Task: estimate the PET-MAD-S 1.6 (machine-learned potential) result for WC-type ruthenium monoboride (at 1.5 GPa).
Answer: volume 10.0 Å³/atom

In the lab, Ta (P-421m) shows a volume of 18.44 Å³/atom (295 K, diffraction).
Task: estimate the PBEsol result for A15 tantalum metal.
Answer: volume 18.1 Å³/atom

Task: estimate the r²SCAN+rVV10 result for Pb7SiC4 (space group P3m1) (at 4 GPa).
Answer: volume 22.2 Å³/atom

Q: What does MACE-MPA-0 (machine-learned potential) give for Pd3Co3Pt2Ni2 (space group P4mm)?
A: The volume is 13.4 Å³/atom.